Q: What does PBEsol+D3(BJ) give for AgBSe2 (I-42d)?
A: The cell volume per atom is 18.0 Å3/atom.

Task: estimate the MACE-MPA-0 (machine-learned potential) result for YHfIr2 (P4/mmm).
Answer: cell volume per atom 19.0 Å3/atom

Q: What does GFN1-xTB (tight binding) give for ordered InAs0.5P0.5 (Cm)?
A: The cell volume per atom is 27.2 Å3/atom.

Q: What does r²SCAN give for Na2MnF6 (P-31m) (magnetic moments reversed on every other (11-20) plane)?
A: The cell volume per atom is 12.2 Å3/atom.

Task: estimate the PBEsol+D3(BJ) result for stannite Cu2CdGeSe4 (I-42m) (-4.5% biaxial strain in the (100) plane).
Answer: cell volume per atom 21.6 Å3/atom

Q: What does r²SCAN give for Sc3IrZn2 (I4/mmm)?
A: The cell volume per atom is 17.7 Å3/atom.

Task: estimate the HSE06 result for scandium niobate (C2/c).
Answer: cell volume per atom 11.0 Å3/atom

Q: What does r²SCAN+D3(BJ) give for silicon tetrachloride (I-43m) (remark: doubtful: two programs disagree under rev-vdW-DF2)?
A: The cell volume per atom is 32.1 Å3/atom.

Task: estimate the PET-OMat-S (machine-learned potential) result for Cs2NiBi2 (Cmcm).
Answer: cell volume per atom 41.4 Å3/atom

Task: estimate the PBEsol result for SbAs3Te6 (P21/m) (+1.2% biaxial strain in the (001) plane) (remark: doubtful: it relaxed to a cell whose proportions differ from the given one's by over 8%).
Answer: cell volume per atom 29.8 Å3/atom

Q: What does PET-OMat-S (machine-learned potential) give for Ru8Si (I4/mmm) (+1.2% [110] uniaxial strain)?
A: The cell volume per atom is 13.8 Å3/atom.

Task: estimate the HSE06 result for TaNi2B4 (Immm) (under 1.5 GPa pressure).
Answer: cell volume per atom 8.5 Å3/atom

Q: What does PET-OMat-S (machine-learned potential) give for TiPtNi2Si4 (Pm) (-1% [001] uniaxial strain)?
A: The cell volume per atom is 13.8 Å3/atom.

Q: What does PBEsol give for Mg3YLu2Co2Au (Amm2)?
A: The cell volume per atom is 19.4 Å3/atom.

Q: What does PET-OMat-S (machine-learned potential) give for Na2AgTlF6 (R3)?
A: The cell volume per atom is 16.0 Å3/atom.

Task: estimate the r²SCAN result for Zr3NbAl2C2 (P-6m2).
Answer: cell volume per atom 16.6 Å3/atom

In the lab, TiRu (Pm-3m) shows a volume of 14.42 Å³/atom (diffraction).
Q: What does AM05 give for CsCl-type TiRu?
A: The cell volume per atom is 14.1 Å3/atom.

Task: estimate the r²SCAN result for YLu2Sc3Pd6 (Immm) (+0.5% uniaxial strain along [001]).
Answer: cell volume per atom 19.2 Å3/atom

Experiment gives ZrCo2 (Fd-3m) a volume of 13.89 Å³/atom (diffraction).
Task: estimate the optB86b-vdW result for ZrCo2 (Fd-3m).
Answer: cell volume per atom 13.3 Å3/atom

Task: estimate the MACE-MPA-0 (machine-learned potential) result for Hf3IrCu2Al3 (P-62m) (under 12 GPa pressure).
Answer: cell volume per atom 15.4 Å3/atom

Task: estimate the MACE-MPA-0 (machine-learned potential) result for Mn2NbVO8 (P2/m).
Answer: cell volume per atom 11.3 Å3/atom

Q: What does PET-OMat-S (machine-learned potential) give for Ag5PdAl9 (R3) (+1.2% biaxial strain in the (10-10) plane)?
A: The cell volume per atom is 18.0 Å3/atom.

Q: What does mBEEF give for Cr2FeGa (F-43m) (remark: doubtful)?
A: The cell volume per atom is 12.6 Å3/atom.

Task: estimate the PET-OMat-S (machine-learned potential) result for ZrNb2Ti3Ge2Si (Amm2) (-1.2% biaxial strain parallel to (010)).
Answer: cell volume per atom 16.7 Å3/atom